Computed values

Compound & Space group & Functional & Volume [Å³ per atom] & expt. \\
\hline
Al₃SbAs₂ & P3m1 & PET-OMAD-S (machine-learned potential) & 24.9 & - \\
ordered LuSe₀.₅S₀.₅ & P4/mmm & DFT (PBE) & 21.0 & - \\
Ga₅AlP₆ & P1 & PET-OMAD-S (machine-learned potential) & 20.2 & - \\
Bi₃SbTe₆ & Pm & MACE-MPA-0+D3(BJ) (machine-learned potential) & 33.3 & - \\
AsPS₃ & P2₁/c & PBE+D3(BJ) & 21.7 & - \\
TaVO₅ & P2₁/m & r2SCAN+rVV10 & 12.8 & TaVO5 (Pnma): volume 16.19 Å³/atom (diffraction) \\
sphalerite ZnSe & - & PET-OMAD-S (machine-learned potential) & 22.4 & volume 22.76 Å³/atom (diffraction) \\
ordered W₀.₅Mo₀.₅InAs & C2/m & DFT (PBEsol) & 17.5 & - \\
GaSc₃SeTe₅ & Pm & DFT (PBE) & 30.5 & - \\
PbSn₃O₈ & Cmmm & SevenNet-0 (machine-learned potential) & 13.1 & - \\
ordered Al₀.₇₅Ga₀.₂₅As & P4̄3m & DFT-LDA & 22.4 & - \\
ordered WS₀.₅Se₁.₅ & Pmc2₁ & PET-OMat-S+D3(BJ) (machine-learned potential) & 19.4 & - \\